| Compound | Symmetry | System | Method | Remark | Result | experimental value |
|---|---|---|---|---|---|---|
| SrAgSi | I-4m2 | - | DFT-LDA | doubtful: it includes the strain energy of another functional's geometry | formation energy per atom -0.4 eV/atom | - |
| hexagonal TiSe | P6$_3$/mmc | -1% strain applied along the [0001] axis | PET-OMAD-S (machine-learned potential) | - | cell volume per atom 16 Å3/atom | unstrained TiSe (P63/mmc): volume 17.06 Å³/atom (diffraction) |
| orthorhombic TiW | Cmmm | - | r2SCAN meta-GGA | - | compression modulus 206 GPa | - |
| monoclinic InGa$_3$N$_3$As | Cm | +2% isotropic strain within the (010) plane | GFN1-xTB (tight binding) | - | cell volume per atom 16 Å3/atom | - |
| stannite Cu2HgGeS4 | I-42m | - | MACE-MPA-0 (machine-learned potential) | without LO-TO splitting | ω$_{max}$(Γ) 326 cm⁻¹ | - |
| trigonal Mg$_3$Pt$_2$ZnSi$_2$ | P3m1 | - | r2SCAN meta-GGA | - | theoretical density 7.440 g/cc; average nearest-neighbour interatomic distance 2.601 angstrom; lattice parameter along the a axis 4.240 angstrom; c-axis length 8.381 angstrom; mean Pt-site bond distance (CN = 3) 2.449 angstrom | - |
| trigonal RbLiSnCl$_6$ | P312 | -1.6% isotropic strain within the (0001) plane | DFT (PBEsol) | - | lowest optical phonon frequency at Γ (imaginary shown as negative) 50.14 cm⁻¹ | - |
| monoclinic Rb$_2$LaBiS$_4$ | P2/m | at p = 4 GPa | DFT (PBEsol) | - | cell volume per atom 27 Å3/atom | - |
| tetragonal Y$_2$AlGaO$_4$S$_2$ | I4mm | - | r2SCAN meta-GGA | - | formation energy per atom -2.8 eV/atom | - |
| monoclinic Li$_3$TaO$_4$ | C2/m | - | WC | - | calculated band gap 2.5 eV | Li3TaO4 (alloy, Fm-3m): band gap 4.65 eV |
| hexagonal BaPdO$_3$ | P6$_3$/mmc | - | r2SCAN meta-GGA | doubtful | hole effective mass (harmonic mean over directions) 2.897 m0 | - |
| Ba2Au2SnAs | P-6m2 | - | DFT (PBEsol) | - | calculated band gap 0.0 eV | - |
| monoclinic Ag$_3$SnF$_7$ | Cm | - | HSE06 hybrid DFT | - | calculated direct band gap 2.641 eV | - |
| Cd2Hg2SeS2Te | Pm | -1% uniaxial strain along [010] | Stillinger-Weber (force field) | without LO-TO splitting | ω$_{max}$(Γ) 355 cm⁻¹ | - |
| orthorhombic ordered Ba$_{0.75}$Sr$_{0.25}$O$_2$ | Imm2 | - | DFT (PBEsol) | - | hole effective mass (harmonic mean over directions) 2.144 m0; Hill shear modulus 14.51 GPa; aggregate Young's modulus Y (VRH) 39.52 GPa; highest zone-center phonon frequency of the computed cell 904.5 cm⁻¹; ν$_{VRH}$ 0.362; isotropic aggregate V$_P$ 3.872 km/s | - |
| orthorhombic V$_6$Mo$_3$MnCr$_2$ | Cmmm | +2.4% [010] uniaxial strain, lateral dimensions fixed | AM05 | - | DOS near E$_F$ (about ±0.4 eV) 0.828 states/eV per atom | - |